Task: estimate the DFT-LDA result for NiCo₃Si₈ [Pm3̄m, #221] (+1% uniaxial strain along [110]).
Answer: density of states N(E) averaged over approximately E_F ± 0.4 eV 0.298 states/eV per atom

Q: What does GGA-PBEsol give for TaHf₃Si₈ [C222, #21]?
A: The density of states N(E) averaged over approximately E_F ± 0.4 eV is 0.244 states/eV per atom.

Task: estimate the PW91 result for Mn₂ZnSe₄ [Fd3̄m, #227] (+0.5% uniaxial strain along [001]).
Answer: density of states N(E) averaged over approximately E_F ± 0.4 eV 0.414 states/eV per atom, spin polarization around the Fermi energy 61.12 % and largest on-site spin moment 3.761 μB

Task: estimate the r²SCAN result for PtMn₃N [R3̄m, #166].
Answer: density of states N(E) averaged over approximately E_F ± 0.4 eV 0.754 states/eV per atom and largest on-site spin moment 3.168 μB

Task: estimate the GGA-PBEsol result for FeAgO₂ [C2/m, #12].
Answer: density of states N(E) averaged over approximately E_F ± 0.4 eV 0.751 states/eV per atom and largest on-site spin moment 1.438 μB

Task: estimate the GGA-PBEsol result for Hf₃O [P312, #149].
Answer: density of states N(E) averaged over approximately E_F ± 0.4 eV 0.466 states/eV per atom

Task: estimate the LAK result for Nb₅Hf₃C₂N₆ [Amm2, #38] (-1% biaxial strain in the (001) plane).
Answer: density of states N(E) averaged over approximately E_F ± 0.4 eV 0.304 states/eV per atom

Task: estimate the GGA-PBEsol result for Fe₃Hf [R3̄m, #166].
Answer: density of states N(E) averaged over approximately E_F ± 0.4 eV 1.161 states/eV per atom, spin polarization around the Fermi energy -50.50 % and largest on-site spin moment 2.042 μB

Task: estimate the rev-vdW-DF2 result for ReMoW₂S₈ [P3m1, #156].
Answer: density of states N(E) averaged over approximately E_F ± 0.4 eV 0.250 states/eV per atom

Task: estimate the GGA-PBE result for VTiNbTaO₈ [Cm, #8].
Answer: density of states N(E) averaged over approximately E_F ± 0.4 eV 0.370 states/eV per atom, spin polarization around the Fermi energy 54.12 % and largest on-site spin moment 1.802 μB

Q: What does GGA-PBE give for Mo₃Ta₂ZrC₆ [P2/m, #10]?
A: The density of states N(E) averaged over approximately E_F ± 0.4 eV is 0.406 states/eV per atom.

Q: What does GGA-PBE give for rock-salt InN [Fm-3m] (remark: doubtful)?
A: The density of states N(E) averaged over approximately E_F ± 0.4 eV is 0.050 states/eV per atom.

Task: estimate the GGA-PBEsol result for FePd₃ [P4/mmm, #123] (remark: not the ground state).
Answer: density of states N(E) averaged over approximately E_F ± 0.4 eV 1.086 states/eV per atom and largest on-site spin moment 3.327 μB
In the lab, FePd3 (ordered AuCu3 type, Pm-3m) shows an ordered moment of 2.73 μB (for Fe).

Q: What does DFT-LDA give for B₂AlP₃ [P3m1, #156] (remark: doubtful)?
A: The density of states N(E) averaged over approximately E_F ± 0.4 eV is 0.091 states/eV per atom.

Q: What does r²SCAN give for Fe5CoSe6 [P-3m1] (+1.5% uniaxial strain along [11-20]) (remark: doubtful: the cells may be in different spin or electronic states, so their differences needn't come from the stated change)?
A: The density of states N(E) averaged over approximately E_F ± 0.4 eV is 0.725 states/eV per atom, the spin polarization around the Fermi energy is -18.86 % and the largest on-site spin moment is 2.893 μB.

Q: What does GGA-PBE give for ReZrB₄ [P6̄m2, #187] (on the lattice of NbReB4)?
A: The density of states N(E) averaged over approximately E_F ± 0.4 eV is 0.263 states/eV per atom.

Task: estimate the vdW-DF-cx result for WNb₂CN₂ [Ima2, #46].
Answer: density of states N(E) averaged over approximately E_F ± 0.4 eV 0.133 states/eV per atom

Task: estimate the DFT-LDA result for GaB₅N₄As₂ [Amm2, #38].
Answer: density of states N(E) averaged over approximately E_F ± 0.4 eV 0.071 states/eV per atom

Task: estimate the GGA-PBEsol result for RuMoN₂ [Cmc2₁, #36] (+2% biaxial strain in the (001) plane).
Answer: density of states N(E) averaged over approximately E_F ± 0.4 eV 0.648 states/eV per atom

Q: What does PBE+D3(BJ) give for ReMo₃S₈ [P6̄m2, #187] (+1.5% biaxial strain in the (0001) plane) (remark: doubtful)?
A: The density of states N(E) averaged over approximately E_F ± 0.4 eV is 0.268 states/eV per atom and the spin polarization around the Fermi energy is 18.45 %.

Task: estimate the PBE+D2 result for δ-MoN [P63mc] (+3.6% uniaxial strain along [0001]).
Answer: density of states N(E) averaged over approximately E_F ± 0.4 eV 0.451 states/eV per atom

Task: estimate the PW91 result for Hf8Si7Ge [C2/m].
Answer: density of states N(E) averaged over approximately E_F ± 0.4 eV 0.449 states/eV per atom

Task: estimate the revTPSS result for Mo₅W₃N₈ [P3m1, #156] (remark: doubtful: the average over energy may be far from the value at the Fermi level itself, and can even change the other way).
Answer: density of states N(E) averaged over approximately E_F ± 0.4 eV 0.395 states/eV per atom

Q: What does revPBE give for W₂NbTaO₈ [Pm, #6] (+1% uniaxial strain along [001])?
A: The density of states N(E) averaged over approximately E_F ± 0.4 eV is 0.388 states/eV per atom.

Task: estimate the r2SCAN+rVV10 result for Pb₃Ta₃C₄Ge₂ [P3m1, #156] (remark: doubtful).
Answer: density of states N(E) averaged over approximately E_F ± 0.4 eV 0.479 states/eV per atom

Q: What does r²SCAN give for OsC2 [Pmmn]?
A: The density of states N(E) averaged over approximately E_F ± 0.4 eV is 0.284 states/eV per atom.

Q: What does GGA-PBE give for NbTaTiN₃ [C2/c, #15]?
A: The density of states N(E) averaged over approximately E_F ± 0.4 eV is 0.407 states/eV per atom and the energy per atom referenced to the Imm2 atomic arrangement is -6.861 meV atom⁻¹.

Task: estimate the DFT-LDA result for VZrSe₄ [Pc, #7] (-3.6% biaxial strain in the (001) plane).
Answer: density of states N(E) averaged over approximately E_F ± 0.4 eV 0.387 states/eV per atom, spin polarization around the Fermi energy 62.04 % and largest on-site spin moment 1.459 μB

Task: estimate the GFN1-xTB (tight binding) result for PbMo₆S₈ Chevrel phase (-1.2% biaxial strain in the (0001) plane).
Answer: density of states N(E) averaged over approximately E_F ± 0.4 eV 0.611 states/eV per atom, strain energy 2.508 meV atom⁻¹ and average in-plane stress (tensile positive) -1.806 GPa

Q: What does DFT-LDA give for VHfO₄ [Pc, #7] (remark: doubtful)?
A: The density of states N(E) averaged over approximately E_F ± 0.4 eV is 0.426 states/eV per atom and the spin polarization around the Fermi energy is 91.75 %.

Task: estimate the LDA+U result for TiWV₂O₈ [Pm, #6] (on the lattice of Hf2WTiO8).
Answer: density of states N(E) averaged over approximately E_F ± 0.4 eV 0.176 states/eV per atom, spin polarization around the Fermi energy 56.09 % and largest on-site spin moment 1.810 μB

Task: estimate the GGA-PBE result for Te₂SO₉ [Cmmm, #65] (at 4 GPa).
Answer: density of states N(E) averaged over approximately E_F ± 0.4 eV 0.230 states/eV per atom